PBEsol gives monoclinic Ti₃ZrHf₄O₄ [Cm] (ε_biax = -0.8% in the (010) plane) an average volume per atom of 13.8 Å³ per atom. RPA@r2SCAN gives trigonal TaHfSi₂C₄ [P3m1] a ΔHf of -0.08 eV atom⁻¹. r2SCAN gives Cd2AlBiO6 [R3] an average volume per atom of 11.8 Å³ per atom. rigid-ion Morse (force field) predicts that spinel CoFe2O4 [Fd-3m] has an average volume per atom of 10.3 Å³ per atom. PBEsol predicts that epsilon-Ti2N [P42/mnm] (-4.5% uniaxial strain along [001]) has an average DOS within approximately ±0.2 eV of the Fermi level of 0.476 states/eV per atom, a strain energy of 34.85 meV per atom and a longitudinal stress in uniaxial tension (+) or compression (−) of -21.18 GPa. r2SCAN predicts that kesterite CZTSe (ε_biax = +1.5% in the (110) plane) (remark: doubtful: the gap is so narrow that the bands may be crossed or inverted) has a calculated minimum direct energy gap of 0.023 eV. Experiment gives unstrained Cu2ZnSnSe4 (I-4) a band gap of 1.0 eV. r2SCAN gives tetragonal Cu₃Mn₂ [I4/mmm] (in the unit cell of Mn₂Au₃) a magnetization M of 1.74 μB/atom. RPA@r2SCAN gives trigonal W₂Ta₃CN₄ [P3m1] a ΔHf of -0.77 eV atom⁻¹. r2SCAN+D3(BJ) predicts that 1T-hafnium ditelluride (+2.4% shear deformation between [112̄0] and [0001]) has an average DOS within approximately ±0.2 eV of the Fermi level of 0.162 states/eV per atom, a mean Fermi velocity ⟨vF⟩ of 3.650 10⁵ m/s, a strain energy of 0.733 meV per atom and a τ of 0.326 GPa. r2SCAN+rVV10 gives orthorhombic PdLa₄O₈ [Cmmm] (remark: doubtful) a harmonic mean of the directional hole effective masses of 3.322 m_0. mTASK gives chalcopyrite cadmium tin arsenide (ε_biax = -0.75% in the (110) plane) a median optical transition energy of 4.005 eV. r2SCAN predicts that Sr3WO6 [Fm-3m] (at 3 GPa) has an average volume per atom of 15.1 Å³ per atom. PBEsol predicts that monoclinic TlAsP₂O₆ [P2₁] has a volumetric mass density of 4.181 g/cm3, an average nearest-neighbor distance of 1.670 angstrom, an a of 5.107 angstrom, a cell length b of 7.297 angstrom, a c lattice constant of 9.381 angstrom and a lattice angle β of the conventional cell of 96.59 degrees. PET-OMat-S (machine-learned potential) gives tetragonal Ni₃Pt₄Co [I4/mmm] an average volume per atom of 13.4 Å³ per atom. r2SCAN+D3(BJ) gives monoclinic C₄H₇BrINS₂ [Cc] a shortest H–neighbor distance in the first coordination shell of 1.084 angstrom and a longest H bond length in the first coordination shell of 1.096 angstrom. rVV10 gives rhombohedral WZr₃Se₈ [R3̄m] a single-crystal elastic constant C33 of 47.19 GPa, a single-crystal elastic constant C44 of 4.38 GPa and a Poisson's ratio (Voigt–Reuss–Hill average) of 0.306. PET-MAD-S 1.6 (machine-learned potential) gives ScZr2Au3Al3 [Amm2] (remark: without LO-TO splitting) a highest phonon wavenumber at q = 0 (without LO–TO splitting) of 318 cm-1. rSCAN gives monoclinic AgScSrTe₃ [C2/m] (remark: doubtful: it includes the strain energy of another functional's geometry) a ΔHf of -1.25 eV atom⁻¹. r2SCAN gives URu3B2 [P6/mmm] an average DOS within approximately ±0.2 eV of the Fermi level of 0.555 states/eV per atom, a spin polarization near EF of 43.28 % and a largest local spin magnetic moment μ_spin of 1.750 Bohr magnetons. HSE06+D3(BJ) predicts that trigonal PoSbBr [P3m1] has a calculated band gap of 0.51 eV. LDA gives NaIn2I3 [Immm] an average volume per atom of 35.9 Å³ per atom. PBEsol gives trigonal Hg₃Mg₃Se₄Te₂ [P3m1] (remark: without LO-TO splitting) a highest phonon wavenumber at q = 0 (without LO–TO splitting) of 304 cm-1. PBEsol gives trigonal In₈N₃As₄Bi [P3m1] an average volume per atom of 23.9 Å³ per atom. PBEsol+DMFT gives Hf3Fe [Pm-3n] (remark: not the ground state) a largest long-lived d-shell local moment in the paramagnetic state of 1.045 Bohr magnetons, an instantaneous d-shell moment (maximum over sites) of 2.150 Bohr magnetons and a ratio of the quasiparticle effective mass to the band mass of 1.411.